| crystal | space group | system | functional | remark | calculated electronic band gap [eV] | lab value |
|---|---|---|---|---|---|---|
| RbAuSe | Cmcm | - | DFT-LDA | - | 1.57 | - |
| KZnHgAlS4 | C2 | - | r²SCAN0 | - | 3.41 | - |
| PtSnS2Se2 | Pm | at 6 GPa | HSE06+D3(BJ) | - | 0.30 | - |
| ZB gallium arsenide | - | - | ωB97X | - | 5.47 | band gap = 1.43 eV (zincblende) |
| SrCa5Se6 | C2/m | - | N12-SX | - | 3.04 | - |
| Be2Zn2TeSe3 | Pm | +1% biaxial strain in the (100) plane | hybrid DFT (HSE06) | - | 2.31 | - |
| NbTiCN | P2/m | - | DFT (r2SCAN) | - | 0.00 | - |
| MgHfSe3 | R-3 | - | N12-SX | - | 2.10 | - |
| GeSi6C | R3m | at 5 GPa | hybrid DFT (HSE06) | - | 0.00 | - |
| YBaCuFeO5 | P4mm | +1% uniaxial strain along [001] | hybrid DFT (HSE06) | not the ground state; doubtful: the run may have ended in a false, metastable or unconverged electronic or spin state | 0.00 | - |
| Mg2BrI3 | Pm | +1.5% uniaxial strain along [010] | HSE06+D3 | - | 4.52 | - |
| Nb3Pt4 | I4/mmm | - | optB86b-vdW | - | 0.00 | - |
| Ti2V3Mn | R-3m | - | hybrid DFT (HSE06) | - | 0.00 | - |
| Ta4Nb2Mo3W3 | I4/mmm | - | DFT (PBEsol) | - | 0.00 | - |
| ordered Mg0.25Zn0.75O | Cmmm | - | RS-DDH | - | 3.49 | Mg0.25Zn0.75O (alloy, P63mc): band gap = 3.83 eV (film, optical absorption) |
| NbMo3S8 | R3m | - | HSE06+D3(BJ) | - | 0.00 | - |
| MgVO3 | Cmcm | -0.8% biaxial strain in the (100) plane | revTPSS | - | 1.41 | - |
| PtNiGe2Si2 | R-3m | +2.4% uniaxial strain along [0001], other dimensions held | r²SCAN+SOC | - | 0.00 | - |
| ZrPtPb | F-43m | - | HSEsol | - | 1.09 | - |
| BaSrCdAs2 | Cmc21 | - | hybrid DFT (HSE06) | - | 1.24 | - |
| Hf3SiO8 | I-42m | - | DSH | - | 7.55 | - |
| InBN2 | P-4m2 | -0.75% biaxial strain in the (110) plane | hybrid DFT (HSE06) | - | 2.03 | - |
| VRh | P2/m | +1% biaxial strain in the (001) plane | hybrid DFT (HSE06) | - | 0.00 | - |
| C11b Cr2Al | I4/mmm | - | hybrid DFT (HSE06) | - | 0.00 | - |